Q: What does r2SCAN give for Pr2Zr2O7 (Fd-3m)?
A: The cell volume per atom is 14.2 Å³ per atom.

Q: What does r2SCAN give for VMnB₃ (Cmcm, #63)?
A: The cell volume per atom is 8.3 Å³ per atom.

Q: What does r2SCAN give for Na₂Pb(C₂O₄)₂ (C2/c, #15)?
A: The cell volume per atom is 12.4 Å³ per atom.

Task: estimate the r2SCAN result for TlAg₁₆B₁₅Se₃₂ (I4̄, #82).
Answer: cell volume per atom 19.6 Å³ per atom

Task: estimate the r2SCAN result for HgAsO₃ (P3̄1m, #162).
Answer: cell volume per atom 15.7 Å³ per atom

Q: What does r2SCAN give for Ag₄O₃ (I4₁/amd, #141)?
A: The cell volume per atom is 16.1 Å³ per atom.

Q: What does r2SCAN give for HoZrPt6 (P4/mmm)?
A: The cell volume per atom is 16.6 Å³ per atom.

Q: What does r2SCAN give for Ti₈C₂N₃ (R3̄m, #166)?
A: The cell volume per atom is 11.8 Å³ per atom.

Task: estimate the r2SCAN result for Y₅SnSe₅ (C2/m, #12).
Answer: cell volume per atom 27.4 Å³ per atom

Task: estimate the r2SCAN result for Hf₃O₃N₂ (Cmcm, #63).
Answer: cell volume per atom 13.9 Å³ per atom

Q: What does r2SCAN give for Na₂Sc₂B₂TeO₁₀ (P2₁/c, #14)?
A: The cell volume per atom is 10.9 Å³ per atom.

Q: What does r2SCAN+rVV10 give for GeSb₄Se₄ (P3̄m1, #164)?
A: The cell volume per atom is 27.2 Å³ per atom.

Q: What does r2SCAN+U give for TiMo₇(P₂O₇)₈ (P1̄, #2)?
A: The cell volume per atom is 12.9 Å³ per atom.

Task: estimate the optB86b-vdW result for AlSiTe3 (P-31m).
Answer: cell volume per atom 29.1 Å³ per atom

Q: What does r2SCANh give for Zn₁₆Ge₁₅SiAs₈P₂₄ (P1, #1)?
A: The cell volume per atom is 20.4 Å³ per atom.

Task: estimate the r2SCAN+rVV10 result for NiRh₂Zn₃ (P3̄m1, #164).
Answer: cell volume per atom 12.6 Å³ per atom

Task: estimate the r2SCAN result for BiSc₆Te₃ (P2₁/m, #11).
Answer: cell volume per atom 25.6 Å³ per atom

Task: estimate the r2SCANh result for Sr₇Bi₁₂MgO₃₈ (R3, #146).
Answer: cell volume per atom 15.6 Å³ per atom

Q: What does r2SCAN give for perovskite terbium scandate?
A: The cell volume per atom is 12.3 Å³ per atom.
Measurements on it find a volume of 12.39 Å³/atom (diffraction).

Task: estimate the HSE06 result for Y2ScN3 (C2/c).
Answer: cell volume per atom 13.5 Å³ per atom

Task: estimate the r2SCAN+rVV10 result for C15 LaOs₂ (Fd3̄m, #227).
Answer: cell volume per atom 19.0 Å³ per atom
Measurements on it find a volume of 19.29 Å³/atom (diffraction).

Task: estimate the r2SCAN result for Sm₃Co₂Ge₇ (Cmmm, #65).
Answer: cell volume per atom 18.7 Å³ per atom

Q: What does HSE06 give for CdVO₃Cl (Pnma, #62)?
A: The cell volume per atom is 16.8 Å³ per atom.

Task: estimate the HSEsol result for SrMg8Hg16Cd7S32 (I-42m).
Answer: cell volume per atom 24.4 Å³ per atom

Task: estimate the r2SCAN result for KPrTiO₄ (P4̄2₁m, #113).
Answer: cell volume per atom 14.0 Å³ per atom

Q: What does r2SCAN+rVV10 give for Sc₃Tc (P6₃/mmc, #194)?
A: The cell volume per atom is 19.8 Å³ per atom.

Q: What does r2SCAN+rVV10 give for InNbO₃ (R3̄, #148)?
A: The cell volume per atom is 16.8 Å³ per atom.

Q: What does r2SCAN+rVV10 give for Pd8AuBi2 (C2/m)?
A: The cell volume per atom is 16.8 Å³ per atom.

Task: estimate the r2SCAN result for stannite-type Cu₂FeGeSe₄.
Answer: cell volume per atom 21.6 Å³ per atom

Q: What does PBEsol give for La4Ti3O12 (R-3)?
A: The cell volume per atom is 12.1 Å³ per atom.
As measured, La4Ti3O12 (R-3) has a volume of 12.33 Å³/atom (diffraction).

Task: estimate the r2SCANh result for TlBiCu₁₆Hg₆Ge₈S₃₂ (Cm, #8) (NSP calculation).
Answer: cell volume per atom 20.2 Å³ per atom

Task: estimate the r2SCAN result for MnCo₅Al₆ (Cmmm, #65).
Answer: cell volume per atom 11.7 Å³ per atom